Computed values

formula  space group  system  functional  remark  result  experiment
YLuO3  I4/mcm  on the lattice of LaLuO3  DFT-PBEsol  -  average nearest-neighbor distance 2.203 Å; average distance from the Y site to its 4 nearest neighbors 2.450 Å  -
clausthalite (PbSe)  -  -  r²SCAN+SOC  -  V/N 29.2 Å3/atom  volume 28.71 Å³/atom (diffraction)
NbTaSe₅  No. 31  -  MACE-MPA-0+D3(BJ) (machine-learned potential)  without LO-TO splitting  highest-frequency Γ mode without LO–TO splitting 359 1/cm  -
Sc2Ge2Te5  P-3m1  -  DFT (LDA)  -  V/N 27.1 Å3/atom  -
ZrMoTe4  P-6m2  -  DFT-PBE  doubtful: it includes the strain energy of another functional's geometry  ΔEf -0.48 eV/atom  -
GaMn₂B  No. 31  -  DFT-PBEsol  -  DOS within ~0.2 eV of EF 0.582 states/eV per atom; near-EF spin polarization 11.11 %; largest single-site spin moment (m_max) 2.197 μ_B  -
Zn₄S₃Se  No. 156  -  DFT-PBEsol  without LO-TO splitting  highest-frequency Γ mode without LO–TO splitting 337 1/cm  -
WTiLi₂O₆  No. 83  -  PBE+U  -  V/N 10.9 Å3/atom  -
Mo₂S₃Se  No. 156  uniaxial strain ∥ [112̄0]: +2.4%  GW (G₀W₀@PBE)  -  calculated band gap 1.07 eV  Mo2S3Se (alloy, P63/mmc): optical gap 1.79 eV (1 layer, photoluminescence)
Zr₂CN  No. 123  -  DFT-PBE  -  V/N 12.5 Å3/atom  -
LiGa₃  No. 221  -0.8% isotropic strain within the (111) plane  PET-OMAD-S (machine-learned potential)  -  V/N 15.8 Å3/atom  -
Cd₈YCs  No. 12  -  DFT-r2SCAN  -  DOS within ~0.2 eV of EF 0.435 states/eV per atom  -
BiSn₃Sb₅Te₁₂  -  2D sheet  DFT-PBEsol  -  calculated direct gap Eg,dir 0.809 eV  -
CrOBr  -  2D sheet, biaxially strained in plane by +3%  DFT-PBEsol  -  electron affinity (EA) 4.96 eV  -
Pb₅Ge₁₁  No. 156  -  PET-OMat-S (machine-learned potential)  -  ΔEf 0.22 eV/atom  -
HfTi3Si4  Pmmm  -  TPSS  doubtful: it includes the strain energy of another functional's geometry  ΔEf -0.56 eV/atom  -
GaAl4As5  Imm2  -  DFT-r2SCAN  doubtful: it includes the strain energy of another functional's geometry  ΔEf -0.59 eV/atom  -
In  No. 221  -  PBEsol+D3(BJ)  -  V/N 25.7 Å3/atom  In (I4/mmm): volume 26.02 Å³/atom (diffraction)
MoWO₆  No. 38  -2% isotropic strain within the (001) plane  DFT-r2SCAN  -  strain energy per atom 10.10 meV per atom; average in-plane stress (σxx + σyy)/2 (tensile > 0) -5.751 GPa  -
Hg₃Mn  No. 123  -  RPBE  doubtful: it includes the strain energy of another functional's geometry  ΔEf 0.44 eV/atom  -
MgHg3S4  Pm  -  DFT-PBE  -  calculated direct gap Eg,dir 0.280 eV  -
CrZr₄N₅  No. 87  -  LAK  doubtful: it includes the strain energy of another functional's geometry  ΔEf -1.57 eV/atom  -
CrVO4-type VInO₄  -  -  DFT-PBEsol  -  crystallographic density Dx 4.675 g/cm³; average nearest-neighbor distance 1.780 Å; lattice constant a 5.745 Å; b-axis length 8.547 Å; lattice parameter c 6.648 Å; minimum distance from In to any other atom 2.137 Å  a = 5.765, b = 8.542, c = 6.592 Å (on the paper's own axes); VInO4 (phase not stated): density 4.61 g/cm³ (crystalline phase)
MnVB  No. 69  -  DFT-PBE  doubtful: it includes the strain energy of another functional's geometry  ΔEf -0.46 eV/atom  -
GaIn₃P₄  No. 215  constrained to the In₃GaAs₄ lattice  DFT-PBEsol  doubtful: the gap is so narrow that the bands may be crossed or inverted  calculated direct gap Eg,dir 0.117 eV  In0.75Ga0.25P (P63mc): band gap 1.6 eV (nanostructure, 10 K, photoluminescence assigned to band-to-band emission)
VTiO₄  No. 65  +1% isotropic strain within the (001) plane  DFT (LDA)  -  near-EF spin polarization 93.05 %; largest single-site spin moment (m_max) 0.875 μ_B  -
Mn2PdSSe2  P3m1  on the lattice of Mn2NiSSe2  DFT-PBEsol  -  calculated band gap 0.00 eV  -
defect chalcopyrite HgAl2Se4  I-4  +3% biaxial strain in the (110) plane  HSE06@PBE  -  calculated band gap 2.17 eV  -
LuNi2B2C  I4/mmm  at 4 GPa  DFT-r2SCAN  -  DOS within ~0.2 eV of EF 0.465 states/eV per atom  -
Al₁₀CrTa  No. 149  -  PET-OMat-S (machine-learned potential)  without LO-TO splitting  highest-frequency Γ mode without LO–TO splitting 382 1/cm  -
Pb2SiSe4  P21/c  +3% uniaxial strain along [001], other dimensions held  HSE06@PBE  -  calculated band gap 2.43 eV  -
SrCu4As2  R-3m  -1% biaxial strain in the (0001) plane  MS2  -  DOS within ~0.2 eV of EF 0.256 states/eV per atom  -